Computed values

r2SCAN predicts that monoclinic CrZrNbTe4 (Cm, monoclinic) has a largest atomic magnetic moment of 3.55 Bohr magnetons, a magnetisation μ0M of 0.00 T, a Fermi-level spin polarization magnitude of 0.00 % and an energy of the lowest non-ferromagnetic order relative to the ferromagnetic state of -22 meV per magnetic atom.
Experimentally, ZnGa2O4 (Fd-3m) has a density of 6.17 g/cm³ (spinel, single crystal). HSE06 predicts that cubic spinel ZnGa2O4 has a calculated lowest direct bandgap of 4.60 eV, a volumetric mass density of 6.17 g/cc and an energy relative to competing phases of -51 meV atom⁻¹.
HSE06 gives orthorhombic Dy2FeN3 (Immm, orthorhombic) (remark: 4f levels left out) a calculated lowest direct bandgap of 1.39 eV.
r²SCAN+rVV10 gives monoclinic Ta3O6N (Cm, monoclinic) a ΔEf of -2.83 eV per atom.
r2SCAN predicts that the (210) face of tetragonal Ta3B2 (P4/mbm, tetragonal) has a vacuum work function of 4.48 eV.
r²SCAN+U gives triclinic Nd4NiMn3O12 (P-1, triclinic) (remark: 4f moments left out) a net spin moment of 0.65 μB per atom.
r2SCAN gives the (211) face of B2 HfCo (Pm-3m, cubic) a vacuum work function of 3.79 eV.
r2SCAN gives monoclinic RuAsTe (P21/c, monoclinic) a ΔEf of -0.48 eV per atom.
Experimentally, Li2CdSnSe4 (orthorhombic) has a density of 4.511 g/cm³ (calculated from X-ray cell). r²SCAN+rVV10 predicts that tetragonal Li2CdSnSe4 (I-42m, tetragonal) has a volumetric mass density of 4.54 g/cc, an energy relative to competing phases of -18 meV atom⁻¹ and an atomization energy per atom of 3.27 eV per atom.
r2SCAN gives monoclinic BaCdP (C2/m, monoclinic) a bulk modulus B0 of 45 GPa.
HSE06 gives orthorhombic YPS (Pnma, orthorhombic) a calculated lowest direct bandgap of 0.86 eV.
When CaNiVO(PO4)2 (Pnma) is measured, the volume is 11.89 Å³/atom (diffraction). r²SCAN+U gives CaNiVO(PO4)2 (Pnma) a cell volume per atom of 11.8 Å³/atom.
r²SCAN+rVV10 gives trigonal In2S3 an exfoliation energy per unit area of 17.2 meV/Å².
PBEsol gives the (20-21) surface of δ′-NbN (P63/mmc) a surface energy σ of 2.57 J m-2.
G0W0 with spin-orbit coupling predicts that orthorhombic ordered Mg0.75Zn0.25S (Pmn21, orthorhombic) has a calculated VBM–CBM gap of 5.05 eV.
HSE06 gives BeGeP2 (I-42d) a net spin moment of 0.00 μB per atom.
r2SCAN gives cubic RuS (F-43m, cubic) a ΔEf of -0.25 eV per atom.
LDA gives G-phase Ti6Ni16Ge7 a modulus of rigidity of 93 GPa and an E of 245 GPa.
r²SCAN+rVV10 predicts that the (001) surface of HgCdPI (Pmma) has a surface energy σ of 0.19 J m-2.
r2SCAN predicts that the (111) face of B2 ScRh (Pm-3m, cubic) has a surface energy σ of 2.01 J m-2.
r2SCAN gives tetragonal LaFeSi (P4/nmm, tetragonal) a mean energy for a set of vacant lattice sites of 1.75 eV.
r2SCAN gives tetragonal Tc2Ge (I4/mmm, tetragonal) a bulk modulus B0 of 267 GPa.
r2SCAN predicts that the (101) face of orthorhombic Ba2ReN3 (Cmce, orthorhombic) has a surface energy σ of 0.51 J m-2.
HSE06 predicts that triclinic CaNbO4 (P-1, triclinic) has a calculated VBM–CBM gap of 4.70 eV.
r2SCAN gives monoclinic Ti3GeO8 (P2/m, monoclinic) an electronic contribution to the dielectric constant of 6.14, a lowest Γ-point optical vibrational wavenumber of 80 1/cm and a maximum zone-center phonon frequency with LO-TO splitting of 822 1/cm.
r2SCAN predicts that trigonal Sc6Mg2O (P-3m1, trigonal) has a modulus of rigidity of 41 GPa and an E of 102 GPa.
r2SCAN predicts that orthorhombic ZrNbSi (Pnma, orthorhombic) has a net spin moment of 0.00 μB per atom.
r²SCAN+U+rVV10 predicts that orthorhombic MnMoSeO6 (P21212, orthorhombic) has a largest atomic magnetic moment of 4.20 Bohr magnetons, a magnetisation μ0M of 0.00 T and an energy of the lowest non-ferromagnetic order relative to the ferromagnetic state of -8 meV per magnetic atom.
r2SCAN predicts that CoRh18Zn10B8 (P4/mbm) has a bulk modulus B0 of 217 GPa.
r2SCAN predicts that the (021) face of orthorhombic HfPdCu2 (Pmmn, orthorhombic) has a surface energy σ of 1.67 J m-2.
r2SCAN predicts that the (110) face of cubic Ir7Pt (Fm-3m, cubic) has a vacuum work function of 5.19 eV.
r2SCAN predicts that the (301) surface of Ca8La (I4/mmm) has a vacuum work function of 3.08 eV.